We ran PBE0@PBE on willemite-II Si3N4 in I-43d (at 12 GPa) and found that its theoretical minimum vertical band gap is 6.566 eV. Experimentally, Si3N4 (c (cubic), Fd-3m) at ambient pressure has a band gap of 4.8 eV.
When tetragonal Cl6InLiRb2 in P4/mmm, #123 is calculated with PW91, the theoretical minimum vertical band gap is 1.481 eV.
When orthorhombic In4Se3 (tetraindium triselenide) in Pnnm, #58 (+1.2% (001) biaxial strain) is calculated with HSE03 (remark: doubtful: the step to a band edge, which was taken from another method's bands, may not hold here), the theoretical minimum vertical band gap is 0.271 eV. In experiments on unstrained In4Se3 (Pnnm), the band gap is 0.65 eV (approximate).
When Na5InSe2S2 in P21 (+1% uniaxial strain along [001]) is calculated with PBE0@PBE, the theoretical minimum vertical band gap is 3.356 eV.
When fluorite cadmium fluoride (under 12 GPa) is calculated with GW (G0W0@PBE), the theoretical minimum vertical band gap is 6.479 eV. In the lab, CdF2 (Fm-3m) at ambient pressure shows a smallest direct gap of 8.4 eV.
We ran DFT-PBE on cubic PbSnO3 (lead metastannate) in Pm-3m, #221 (lattice fixed to that of PbTiO3) and found that its theoretical minimum vertical band gap is 3.049 eV. In experiments on unstrained PbSnO3 (Fd-3m), the band gap is 2.8 eV (powder, UV-vis diffuse reflectance).
We ran DFT-PBEsol on rhombohedral AlN2Y in R-3m, #166 (lattice fixed to that of InAlN2) and found that its theoretical minimum vertical band gap is 1.685 eV.
When rhombohedral InSbSe3 in R3m, #160 (+1.5% (0001) biaxial strain) is calculated with GW (G0W0@PBE), the theoretical minimum vertical band gap is 0.842 eV. Experimentally, unstrained InSbSe3 (Pnma) has a band gap of 0.92 eV (optical measurement).
When hexagonal AlO6ScY2 in P-6m2, #187 is calculated with B3LYP, the theoretical minimum vertical band gap is 5.141 eV.
We ran DFT-PBEsol on rhombohedral AlInO3 in R32, #155 (lattice fixed to that of InGaO3) and found that its theoretical minimum vertical band gap is 2.080 eV.
We ran HSE06@PBE on cubic ordered Rb0.5K0.5CaF3 in Fm-3m, #225 and found that its theoretical minimum vertical band gap is 8.564 eV.
We ran GFN1-xTB (tight binding) on monoclinic ordered Si0.5Ge0.5 in Cm, #8 and found that its theoretical minimum vertical band gap is 0.714 eV.
We ran HSE06@PBE on cubic Ca2H6Os in Fm-3m, #225 and found that its theoretical minimum vertical band gap is 4.048 eV.
When trigonal C4Si3Ti in P3m1, #156 (lattice fixed to that of ZrSi3C4) is calculated with DFT-PBE, the theoretical minimum vertical band gap is 1.084 eV.
We ran DFT-PBEsol on orthorhombic HfPbS3 in Pnma, #62 (under uniaxial strain of -1% in the [010] direction) and found that its theoretical minimum vertical band gap is 1.106 eV.
We ran DFT-PBE on 6H-silicon carbide in P63mc, #186 (initialized in form 2 of P63mc) and found that its theoretical minimum vertical band gap is 3.184 eV. In experiments on SiC (cubic, F-43m), the smallest direct gap is 6.0 eV (300 K).